Calculated properties

Formula & Space group & Case & Functional & Remark & Result & experiment \\
\hline
Ag2Mg2CS & P4mm & on the lattice of Na2Mg2CS & DFT-PBEsol & - & hole mass (harmonic mean over directions) 0.327 m_e & - \\
LaIr3GeSi & P63/mmc, no. 194 & - & DFT-PBEsol & - & density of states within about 0.4 eV of the Fermi level 0.288 states/eV per atom; energy relative to the P-6m2 order 6.204 meV/atom & - \\
Y2ScInN4 & R3m, no. 160 & applied [1-100]–[0001] shear of +1.5% & DFT-PBEsol & - & hole mass (harmonic mean over directions) 0.424 m_e; energy relative to the unstrained cell 0.879 meV/atom; shear stress 1.441 GPa & - \\
BiSbSe2I2 & Pmn21, no. 31 & - & PBE+D3 & - & mean electron mass 0.26 electron masses & - \\
HfFeAs & Pnma & - & DFT-PBE & - & net moment 0.00 μB per atom & - \\
hcp Pd & - & - & GFN1-xTB (tight binding) & - & lowest optical phonon at the zone centre (negative if imaginary) 60.75 cm⁻¹ & - \\
InGaAs2 & Cm & -2% biaxial strain in the (001) plane & PET-MAD-S 1.6 (machine-learned potential) & - & energy relative to the unstrained cell 7.825 meV/atom; mean in-plane stress, positive in tension -2.502 GPa & - \\
Rb2WCl6 & Fm-3m & on the lattice of Cs2WCl6 & DFT-PBE & - & density of states within about 0.2 eV of the Fermi level 1.450 states/eV per atom; shear modulus (Hill average) 3.16 GPa; Young's modulus (Hill average) 7.94 GPa; elastic constant C11 9.26 GPa; elastic constant C12 3.48 GPa; elastic constant C44 3.36 GPa & - \\
9R Li & R-3m & - & DFT-PBEsol & - & volume 20.2 Å³ per atom & volume 21.06 Å³/atom (20 K, diffraction) \\
Ge2Sn & P3m1, no. 156 & - & DFT-PBE & - & volume 27.9 Å³ per atom & - \\
Mo7CrN8 & Pmm2, no. 25 & - & DFT-PBEsol & - & lattice constant a 2.811 Å; lattice constant b 11.21 Å; lattice constant c 4.869 Å; density 9.046 g/cm³; mean distance to the nearest neighbour 2.115 Å; shortest distance from Mo to its first shell of neighbours 2.103 Å & - \\
polar orthorhombic HfO2 & Pca21, no. 29 & - & DFT-PBE & - & energy relative to the P21/c structure 26.37 meV/atom & - \\
CrTi3ZrN5 & I4mm & - & DFT (LDA) & - & net moment 0.24 μB per atom & - \\
ScBiAl2O6 & R3 & - & DFT-PBE & - & hole mass (harmonic mean over directions) 1.666 m_e & - \\
AgO4I & I-42m & +1% biaxial strain in the (001) plane & vdW-DF-C09 & without LO-TO splitting & top optical phonon 659 cm⁻¹ & - \\
LiMnVF6 & P42nm, no. 102 & - & DFT (r2SCAN) & - & net moment 0.78 μB per atom & - \\
SrZrO3 & Cmcm & - & DFT-PBEsol & - & energy of formation -3.41 eV per atom & SrZrO3 (Pnma): formation enthalpy -1767.3 kJ/mol (298 K) \\
IrNi7Si8 & Cm, no. 8 & at 6 GPa & DFT (r2SCAN) & - & calculated band gap 0.00 eV & - \\
InGaSSe & P3m1, no. 156 & +1.5% isotropic strain within the (0001) plane & PBE+D3(BJ) & - & volume 25.9 Å³ per atom & - \\
Cs2InBiBrCl5 & I4mm, no. 107 & -0.75% [001] uniaxial strain & DFT-PBE & - & mean transverse strain 0.081 % & - \\
AgPbAs & P42/mmc, no. 131 & - & PW91 & - & density of states within about 0.2 eV of the Fermi level 0.258 states/eV per atom & - \\
Sr2TiLaO6 & Fm-3m & - & DFT (r2SCAN) & - & density of states within about 0.2 eV of the Fermi level 0.762 states/eV per atom & - \\
Ta3Al5 & Pmmm & - & DFT (r2SCAN) & - & lattice constant a 3.856 Å; lattice constant b 4.050 Å; lattice constant c 8.247 Å; density 8.738 g/cm³; mean distance to the nearest neighbour 2.758 Å; shortest distance from Al to its first shell of neighbours 2.719 Å & - \\
CsCl-type TiRu & - & - & DFT (LDA) & - & density of states within about 0.2 eV of the Fermi level 0.276 states/eV per atom; mean Fermi velocity 6.655 10⁵ m/s & - \\
WMoN2 & P3m1, no. 156 & +0.75% isotropic strain within the (0001) plane & DFT-PBE & - & density of states within about 0.4 eV of the Fermi level 0.395 states/eV per atom; mean in-plane stress, positive in tension 4.305 GPa & - \\
Ti2MoIrSi4 & Pm, no. 6 & -1.5% isotropic strain within the (001) plane & DFT-PBE & - & lattice constant a 4.768 Å; lattice constant b 3.797 Å; lattice constant c 6.329 Å; density 7.194 g/cm³; mean distance to the nearest neighbour 2.451 Å; shortest distance from Mo to its first shell of neighbours 2.464 Å & - \\
BiInBr6 & - & two-dimensional structure, both in-plane lattice constants changed by +4.8% & DFT (LDA) & - & calculated smallest direct gap 2.950 eV & - \\
InGa3P3Sb & Pmm2, no. 25 & -2.4% [100] uniaxial strain & PET-OMat-S (machine-learned potential) & - & energy relative to the unstrained cell 3.288 meV/atom; uniaxial stress, positive in tension -1.812 GPa & - \\
ScGaAl2N4 & P-42m, no. 111 & - & PET-OMAD-S (machine-learned potential) & without LO-TO splitting & top optical phonon 694 cm⁻¹ & - \\
K2TlIn & F-43m, no. 216 & - & AM05 & - & volume 31.8 Å³ per atom & - \\
Ga3AlO6 & Cm & +3% biaxial strain in the (001) plane & HSE06@PBE & - & calculated band gap 4.03 eV & Al0.5Ga1.5O3 (alloy, monoclinic beta, C2/m): band gap 5.15 eV (film, XPS energy loss onset) \\
YZr3 & Pm-3m, no. 221 & - & MACE-MPA-0 (machine-learned potential) & - & energy of formation 0.12 eV per atom & - \\